Simulation summary

Compound; Symmetry; Case; Theory; Remark; Result; expt.
ScNi2B2C; I4/mmm; (100) surface, 5.0 Å film; r2SCAN meta-GGA; -; "nearest-neighbor distance averaged over all atoms 1.792 Å; geometric slab thickness excluding atomic radii 3.470 Å; minimum atomic pair distance r_min 1.437 Å"; -
ZnNiSrGe2; F222; -; DFT (PBEsol); -; "a 5.879 Å; unit-cell parameter b 5.914 Å; unit-cell edge length c 10.41 Å; calculated density 6.553 g/cc; nearest-neighbor distance averaged over all atoms 2.609 Å; Sr–neighbour distance averaged over the 16 closest atoms 3.278 Å"; -
BiSeBr; -; sheet; HSE06 hybrid DFT; -; "calculated largest Eg near the Fermi energy 2.230 eV; calculated gap between the highest occupied and lowest unoccupied levels 2.230 eV"; -
MgAl2B6; P6/mmm; (10-10) surface, 9.1 Å film; MS-B86bl; doubtful; workfunction 4.95 eV; -
Cr2FeSe4; C2/m; -; PBEsol+SOC; -; magnetic moment per atom 1.32 μB/atom; -
MgSc3S; Pm-3m; Mn substituting for Mg, 1 in 8; r2SCAN meta-GGA; doubtful: it includes the strain energy of another functional's geometry; energy of substitution 0.81 eV; -
Al4N2PAs; R3m; -; r2SCAN meta-GGA; -; density of states N(E) averaged over approximately EF ± 0.4 eV 0.075 states/eV per atom; -
Pd7ZrAs2; I4/mmm; -; vdW-DF2; -; density of states N(E) averaged over approximately EF ± 0.2 eV 0.452 states/eV per atom; -
InTl2RbBr4; P2/m; neutral thallium on the bromine site (next to 1 In, 2 Rb and 3 Tl), 32-atom cell, μi = μi(pure element); mBEEF; doubtful: it includes the strain energy of another functional's geometry; ΔEf 4.32 eV; -
HfLi2K2Se4; C2/m; -; r2SCAN+rVV10+SOC; doubtful; mh* (harmonic average over directions) 0.568 m0; -
NbW2B6; R-3m; -; DFT (PBEsol); -; "density of states N(E) averaged over approximately EF ± 0.4 eV 0.349 states/eV per atom; energy of mixing ΔE_mix (reference states: NbB2 and WB2, both in space group P6/mmm) -19.54 meV per atom"; -
IrPtGeSi3; Cm; -; HSE06 hybrid DFT; -; density of states N(E) averaged over approximately EF ± 0.4 eV 0.180 states/eV per atom; -
AgMn2Hf3; P4/mmm; -; PET-OMat-S (machine-learned potential); -; "C44 39.93 GPa; VRH Poisson's ratio 0.338; vL (polycrystal) 3.922 km s⁻¹; transverse acoustic velocity vT in polycrystalline form 1.938 km s⁻¹; Debye temperature (elastic) 250.8 K"; -
Mo3BaSe3; P6_3/m; (10-10) surface, t_film = 7.7 Å; r2SCAN+D3(BJ)-ATM; -; density of states N(E) averaged over approximately EF ± 0.2 eV 0.309 states/eV per atom; -
BiRhS; P2_13; substitutional antimony impurity at the bismuth site, 1 out of 8; MACE-MPA-0 (machine-learned potential); -; energy of substitution -0.39 eV; -
Sn2ZrSc3; P-4m2; neutral scandium on the zirconium site, 24-atom cell, μi = μi(pure element); r2SCAN+SOC; -; ΔEf -0.25 eV; -
BiCaO2I; Cmcm; -; DFT (PBEsol); -; "calculated largest Eg near the Fermi energy 2.792 eV; calculated gap between the highest occupied and lowest unoccupied levels 2.792 eV"; -
Sr2Cu2ZnO2Se2; I4/mmm; (100) surface, 8.1 Å film; r2SCAN meta-GGA; -; EA 3.19 eV; -
ordered Al0.125In0.125Ga0.75Te0.75S0.25; Cm; -; HSE06+D3; -; calculated electronic band gap 1.34 eV; -
NbNO; I4_1md; -; SevenNet-l3i5 (machine-learned potential); -; atomic volume 13.6 Å3/atom; NbNO (P21/c): volume = 10.65 Å³/atom (diffraction)
Ir2PdGa3; P4/mmm; -; r2SCAN meta-GGA; -; formation enthalpy -0.49 eV/atom; -
ordered CuSi0.5Ge0.5O3; Pmm2; -; SOGGA; doubtful: it includes the strain energy of another functional's geometry; formation enthalpy -1.50 eV/atom; -
MoCu2Cl6; R3; sheet, number of layers: 2; vdW-DF2; -; "density of states N(E) averaged over approximately EF ± 0.2 eV 0.545 states/eV per atom; DOS spin polarization near EF 100 %; maximum spin magnetic moment on a single atom 1.729 Bohr magnetons"; -
Ti6Hf2C5; Cm; -; r2SCAN meta-GGA; -; "a 10.78 Å; unit-cell parameter b 6.207 Å; unit-cell edge length c 6.174 Å"; -
Ga2ZnCuRh4; P4/mmm; -; vdW-DF2; -; density of states N(E) averaged over approximately EF ± 0.4 eV 0.611 states/eV per atom; -
RuZrSi; Cc; neutral vacancy on the silicon sublattice (next to 3 Ru and 6 Zr), periodic cell with 36 atoms; r2SCAN+SOC; -; density of states N(E) averaged over approximately EF ± 0.4 eV 0.469 states/eV per atom; -
Sn3Au2Pt; R-3c; substitutional gallium impurity at the tin site, 1 out of 12; SOGGA; -; density of states N(E) averaged over approximately EF ± 0.4 eV 0.390 states/eV per atom; -
Si3C2Ge; P-4m2; neutral F interstitial, 48-atom cell, from the pure elements; DFT (PBEsol); doubtful: the cell, or its vacuum, may be too small for this result; ΔEf -2.58 eV; -
ordered Cd0.8Hg0.2Se0.2Te0.8; Imm2; (100) surface, t_film = 4.5 Å; HSEsol; -; E_vac − E_VBM 5.92 eV; -
TiSnS3Se; Imm2; Te substituting for Se, 1 in 6; r2SCAN+SOC; doubtful: it includes the strain energy of another functional's geometry; energy of substitution 0.59 eV; -
BaCeN2; P63/mmc; (11-20) surface, 9.1 Å film; DFT (PBEsol); -; E_vac − E_VBM 1.83 eV; -
TiVInC; P63mc; neutral Ti interstitial, 32-atom cell, from the pure elements; SevenNet-0 (machine-learned potential); -; ΔEf 3.24 eV; -